- LiNi₃AlO₅ (space group C2/m): r²SCAN+U net magnetic moment μ 0.00 μ_B/atom
- RuIr3 (space group Pm-3m): PBE K0 342 GPa [observed: Ir0.75Ru0.25 (alloy, Fm-3m): bulk modulus = 332 GPa (X-ray diffraction in a diamond anvil cell)]
- CsAlGe₃O₈ (space group P3̄m1): r²SCAN+rVV10 ΔEf -2.16 eV per atom
- cotunnite PbCl₂ (space group Pnma): PBE cell volume per atom 28.2 Å^3/atom [observed: volume = 25.91 Å³/atom (diffraction)]
- TlGeI₃ (space group Pnma): r²SCAN+rVV10 net magnetic moment μ 0.00 μ_B/atom
- BaPtGe (space group P213): PBE calculated E_gap 0.00 eV
- TlCuMnTe₂ (space group I4̄m2): r²SCAN+rVV10 net magnetic moment μ 0.00 μ_B/atom
- Ge₂C₈F₇ (space group P1), no spin: r²SCAN+rVV10 density ρ 3.15 g/cm^3, cohesive energy Ec 5.71 eV per atom, density of states at the Fermi level 0.331 per eV per atom
- KFePdF₆ (space group Pmmm): r²SCAN linear response, mean field Néel temperature in the mean-field approximation (linear response) 1005 K
- MnO (space group P42/mnm): r²SCAN+U ΔEf -1.93 eV per atom [observed: MnO (cubic, Fm-3m): formation enthalpy = -385.1 kJ/mol, or -1.996 eV/atom (298 K)]
- K3P7S19 (space group P1): r2SCAN density ρ 2.12 g/cm^3, energy relative to competing phases 40 meV per atom, cohesive energy Ec 3.30 eV per atom
- YInSe₂Br₂ (space group Pmm2): r²SCAN+rVV10 net magnetic moment μ 0.00 μ_B/atom
- Cs₃Mn₂Fe₄As₆ (space group Fmmm): r2SCAN cell volume per atom 25.2 Å^3/atom
- PbB₂O₃F₂ (space group P31m): PBE cell volume per atom 11.1 Å^3/atom
- W2TeSeS2 (space group Pmn21): r2SCAN density ρ 8.24 g/cm^3, energy relative to competing phases 47 meV per atom, cohesive energy Ec 5.03 eV per atom
- CsCaBr₃ (space group Cmcm): HSE06 calculated E_gap 5.68 eV